Re3N (P-6m2): calculated and measured properties

Bulk modulus: calculated: r2SCAN meta-GGA 417 GPa; r2SCAN+rVV10 425 GPa; the RPA on the bulk modulus (on r2SCAN's orbitals) 393 GPa | expt.: 395 GPa (hexagonal, powder, experimental bulk modulus from cited work)
Lattice constant a: calculated: r2SCAN meta-GGA 2.814 Å; DFT (PBEsol) 2.803 Å | expt.: 2.811 Å
Lattice constant c: calculated: DFT (PBEsol) 7.108 Å; r2SCAN meta-GGA 7.122 Å | expt.: 7.154 Å; 7.152 Å (synchrotron powder X-ray diffraction)